Simulation summary

With G0W0 from PBE, we obtain for wurtz-stannite CdCu2SiS4 (using the r²SCAN-relaxed structure) a calculated band gap of 2.3 eV. Experimentally, CdCu2SiS4 (Pmn21) has an optical gap of 2.52 eV (at an unstated temperature, by diffuse reflectance spectroscopy).
Calculations on Nb2GdO6 (P-1) with r2SCAN yield a m(Gd) of 6.87 μB.
With r2SCAN+U, we obtain for quadruple perovskite Fe4Cu3DyO12 (Im-3) (600 K) a 4ph percentage of the scattering rate of heat-carrying modes of 16 and a coherences' conductivity κC as a percentage of total lattice thermal conductivity of 40.
With r2SCAN with HSE06 band edges, we obtain for Mn on Mg's site in Mg3TeO6 (R-3) (in the growth that favours it most) a defect formation enthalpy with the Fermi energy at midgap of 0.55 eV.
With r2SCAN, we obtain for the 197Au Mössbauer spectrum of AuNiCuO4 (Imma) a quadrupole splitting ΔEQ of Au of 0.71 mm/s, a gold electric field gradient (Vzz) of 5.82 ×10²¹ V/m² and an EFG asymmetry (Au) of 0.96.
With r2SCAN, we obtain for Ta2HfN4 (Cmcm) a first (lowest) plasmon energy of 16.72 eV and a hyperbolic window width of 0.00 eV.
With r2SCAN, we obtain for the 193Ir Mössbauer spectrum of PdAlIrO6 (P-31c) a quadrupole splitting ΔEQ of Ir of 2.03 mm/s, an iridium electric field gradient (Vzz) of 13.2 ×10²¹ V/m² and an EFG asymmetry (Ir) of 0.00.
Calculations on the 193Ir Mössbauer spectrum of AlGa2Ir2NiZr3 (Amm2) with r2SCAN yield a quadrupole splitting ΔEQ of Ir of 6.56 mm/s, an iridium electric field gradient (Vzz) of 42.4 ×10²¹ V/m² and an EFG asymmetry (Ir) of 0.15.
Calculations on a chlorine interstitial (Cl_i) in amorphous LaAlO3 (mean value for the sites sampled) with HSE06 (remark: this method failed its lab check; a learned potential made the glass) yield an acceptor ionization energy (-/0) of 1.06 eV and an E_CBM - E(-/0) of 4.21 eV.
With r2SCAN with HSE06 band edges, we obtain for tantalum at the titanium position (TaTi) in rutile TiO2 (P4_2/mnm) (at the chemical potential limit most favorable to the defect) (remark: further charges may be stable) a defect formation energy at the valence band maximum (q = +1) of -2.96 eV and a defect formation energy at the valence band maximum (q = 0) of 0.26 eV.
Calculations on ordered Sr0.5Ca0.5PdP (P-3m1) with r2SCAN yield a T_vis of a 10 nm film of 41 %.
With r2SCAN, we obtain for Ir4Ca3Ge13 (Pm-3n) an abs(CQ) for Ir of 175 MHz and a frequency of the uppermost Ir NQR line of 87.4 MHz.